Computed values

| Crystal | Case | observed | Theory | Remark | Result |
|---|---|---|---|---|---|
| Al-doped anatase TiO2 with 2 Al substituting for Ti and 1 oxygen vacancy per 8 formula units | lowest arrangement found, (001) film at +2% biaxial strain, space group P-1 | - | r2SCAN+rVV10 | not checked against measurements | calculated electronic band gap 3.19 eV |
| polar Pca2₁ ZrO2 with cation-site fractions of 12.5% Gd and 12.5% Nb | no applied stress, one quasirandom Zr24Gd4Nb4O64 supercell, single-domain homogeneous reversal, Pbcm-mediated, O crossing from one side of the cation planes to the other | - | HSE06 on r2SCAN+rVV10 geometries | 4f levels left out | calculated electronic band gap (at the transition state) 4.55 eV |
| anatase (TiO2)_8 containing 1 substitutional Zr at Ti positions | -2% biaxially strained (101) film, Cm structure | - | HSE06 on r2SCAN+rVV10 geometries | not checked against measurements | calculated electronic band gap 3.77 eV |
| 180° domain wall parallel to (10-10) in CuI (wurtzite, P6_3mc) | zigzag IDB* between domains of opposite polarity | - | HSE06 on r2SCAN+rVV10 geometries | not checked against measurements; small changes of the gap are unreliable | calculated electronic band gap (of a single domain, on the supercell's k-mesh) 2.64 eV; calculated electronic band gap (with the walls, on the supercell's k-mesh) 2.60 eV; valence band maximum referenced to the monodomain VBM -0.06 eV; conduction band edge relative to a single domain's -0.09 eV |
| DyAlO3 ilmenite | R-3 symmetry, under stress-free conditions | - | HSE06 on r2SCAN+rVV10 geometries | not checked against measurements; the ilmenite-type cell's phonons weren't tested; 4f levels left out | calculated electronic band gap 6.45 eV |
| (La, Nb) co-doped monoclinic ZrO2 (P21/c) with 6.25% La and 6.25% Nb on the cation sites | σ = 0, single SQS configuration, Zr28La2Nb2O64 | - | r2SCAN | not checked against measurements | calculated electronic band gap (counting any defect levels) 3.48 eV |
| polar orthorhombic ZrO2 (space group 29) with cation-site Nd at 12.5% and compensating O vacancies on 3.12% of the O sublattice | σ = 0, single SQS configuration, Zr28Nd4O62 | - | HSE06 | not checked against measurements; the polar phase is strongly distorted; 4f levels left out | calculated electronic band gap (counting any defect levels) 5.30 eV |
| perovskite SrTiO3 with 1 Hf for Ti in 4 formula units | (111) film at -2% biaxial strain, space group P1 | - | HSE06 on r2SCAN+rVV10 geometries | not checked against measurements; for one orientation of the dopants | calculated electronic band gap 3.63 eV |
| m-Hf0.5Zr0.5O2 (P21/c) | in-plane cell vectors of the polar phase's (001) plane scaled by -3% biaxial strain, own orientation of lowest energy, one special quasi-random Hf16Zr16O64 cell | - | HSE06 on r2SCAN+rVV10 geometries | not checked against measurements | calculated electronic band gap 5.46 eV |
| Er-doped anatase TiO2 with 2 Er substituting for Ti and 1 oxygen vacancy per 8 formula units | most favorable arrangement found, P1 symmetry, no external stress | - | LDA | not checked against measurements; the anatase cell is probably only metastable; the anatase cell is partly reconstructed; 4f levels left out | calculated electronic band gap 2.80 eV |
| noncentrosymmetric orthorhombic Pca2₁ polymorph of HfO2 | film orientation (001), +2% biaxial strain, lowest unconstrained path located for switching 32 formula units | - | HSE06 on r2SCAN+rVV10 geometries | - | calculated electronic band gap (at the transition state) 6.24 eV |
| Gd-substituted wurtzite AlN (41.7% cation-site substitution) | σ = 0, single SQS configuration, Al28Gd20N48 | - | HSE06 | this method missed its lab check; 4f levels left out | calculated electronic band gap (counting any defect levels) 3.21 eV |
| 180° domain wall of (100) orientation in ZrO2 in its polar orthorhombic Pca2_1 structure | with the tetragonal pattern kept and the polar layers in register | - | r2SCAN+rVV10 | not checked against measurements | calculated electronic band gap (of a single domain, on the supercell's k-mesh) 4.40 eV; calculated electronic band gap (with the walls, on the supercell's k-mesh) 4.33 eV; valence band maximum referenced to the monodomain VBM 0.02 eV; conduction band edge relative to a single domain's -0.05 eV |
| polar orthorhombic HfO2 (space group 29) with cation-site Mg at 3.12% and compensating O vacancies on 1.56% of the O sublattice | in-plane cell vectors of the polar phase's (001) plane scaled by -1% biaxial strain, own orientation of lowest energy, one special quasi-random Hf31MgO63 cell | - | PBEsol | not checked against measurements | calculated electronic band gap (counting any defect levels) 3.78 eV |
| zinc blende GaN with Mg on 25% of the cation sites and Zr on 25% of the cation sites | stress-free, one quasi-random Ga24Mg12Zr12N48 cell | - | PBEsol | the same calculation in HSE06 missed its lab check | calculated electronic band gap (counting any defect levels) 1.58 eV |
| α-PbO2-structured TiO2 with 1 Pb replacing Ti and 1 vacant O site for every 16 formula units | most favorable arrangement found, P1 symmetry, no external stress | - | HSE06 on r2SCAN+rVV10 geometries | not checked against measurements; the α-PbO2-type cell is partly reconstructed; the α-PbO2-type cell's phonons weren't tested | calculated electronic band gap 3.78 eV |
| Sr-substituted wurtzite ZnO (16.7% cation-site substitution) | σ = 0, Zn40Sr8O48 SQS (one configuration), homogeneous P reversal, wurtzite → h-BN-like → inverted wurtzite | - | HSE06 on r2SCAN+rVV10 geometries | - | calculated electronic band gap (at the transition state) 2.83 eV |
| cubic zinc-blende Al0.83Sc0.17N with 33.3% of the cations substituted by Ga | σ = 0, single SQS configuration, Al24Ga16Sc8N48 | - | HSE06 on r2SCAN+rVV10 geometries | this method missed its lab check | calculated electronic band gap (counting any defect levels) 4.33 eV |
| anatase TiO2 with 4 Ge for Ti in 8 formula units | one quasi-random cell, stress-free, space group P2221 | - | DD-PBE0 on r2SCAN+rVV10 geometries | not checked against measurements | calculated electronic band gap 4.01 eV |
| monoclinic HfO2, space group P21/c, doped with ytterbium (12.5% of cation sites) and containing 3.12% compensating oxygen vacancies | σ = 0, single SQS configuration, Hf28Yb4O62 | - | HSE06 on r2SCAN+rVV10 geometries | not checked against measurements; 4f levels left out | calculated electronic band gap (counting any defect levels) 5.21 eV |
| AbbA BaC-stacked antiparallel heterobilayer of SnSe2 on GaSe | site letters run upward, cations lowercase and anions uppercase, layers constrained to equal in-plane lattice constants | - | LDA | not checked against measurements | calculated electronic band gap 0.43 eV |
| h-BN-like AlN with 16.7% Y substitution on the cation sublattice, layers constrained to be planar | Al40Y8N48 SQS supercell, one configuration, coherent with wurtzite (0001) at +3% biaxial strain | - | HSE06 on r2SCAN+rVV10 geometries | this method missed its lab check | calculated electronic band gap (counting any defect levels) 3.18 eV |
| In-substituted wurtzite AlN (8.33% cation-site substitution) | (0001) film, -1% biaxial strain, Al44In4N48 SQS cell, homogeneous polarization switching via the h-BN-like structure | - | HSE06 on r2SCAN+rVV10 geometries | - | calculated electronic band gap (at the transition state) 4.29 eV |
| polar orthorhombic ZrO2 (space group 29) with cation-site Sr at 3.12% and compensating O vacancies on 1.56% of the O sublattice | in-plane cell vectors of the polar phase's (111) plane scaled by +2% biaxial strain, own orientation of lowest energy, one special quasi-random Zr31SrO63 cell | - | r2SCAN+rVV10 | not checked against measurements | calculated electronic band gap (counting any defect levels) 3.97 eV |
| polar orthorhombic Hf0.5Zr0.5O2 (space group 29) with cation-site Mg at 3.12% and compensating O vacancies on 1.56% of the O sublattice | σ = 0, single SQS configuration, Zr16Hf15MgO63 | - | HSE06 | not checked against measurements | calculated electronic band gap (counting any defect levels) 5.31 eV |
| (Gd, Ti)-codoped Pbcn HfO2 with 6.25% Gd and 3.12% Ti on the cation sublattice and 1.56% compensating vacancies on the O sublattice | σ = 0, single SQS configuration, Hf29Gd2TiO63 | - | r2SCAN+rVV10 | not checked against measurements; 4f levels left out | calculated electronic band gap (counting any defect levels) 3.62 eV |
| zinc blende Al0.83Sc0.17N with compensating vacancies on 4.17% of the cation sites and compensating vacancies on 4.17% of the N sites | stress-free, one quasi-random Al38Sc8N46 cell | - | r2SCAN+rVV10 | the same calculation in HSE06 missed its lab check | calculated electronic band gap (counting any defect levels) 1.24 eV |
| wurtzite GaN with 4.17% Zn and 4.17% Ti on the cation sublattice | σ = 0, single SQS configuration, Ga44Zn2Ti2N48 | - | HSE06 on r2SCAN+rVV10 geometries | this method missed its lab check | calculated electronic band gap (counting any defect levels) 3.22 eV |
| zb-Al0.67Sc0.33N supercell with Ca substituted at 18.8% of the cation positions and 6.25% of the N positions emptied to compensate | σ = 0, single SQS configuration, Al23Sc16Ca9N45 | - | r2SCAN+rVV10 | the same calculation in HSE06 missed its lab check | calculated electronic band gap (counting any defect levels) 1.36 eV |
| polar orthorhombic ZrO2 (space group 29) with cation-site Sc at 6.25% and compensating O vacancies on 1.56% of the O sublattice | uniform switching through the tetragonal structure, (111) film, ε_biax = -1%, one quasirandom Zr30Sc2O63 cell | - | HSE06 on r2SCAN+rVV10 geometries | - | calculated electronic band gap (at the transition state) 5.30 eV |
| cubic BaSnO3 | - | band gap 3.17 eV (cubic perovskite, single crystal, 5 K, optical absorption) | DD-PBE0 on r2SCAN+rVV10 geometries | - | calculated electronic band gap 2.90 eV |
| O-site co-substituted SrTiO3 perovskite (1 N + 1 F, 4-f.u. cell) | most stable configuration found, stress-free, Pm symmetry | - | HSE06 on r2SCAN+rVV10 geometries | not checked against measurements; functionals give different space groups | calculated electronic band gap 2.91 eV |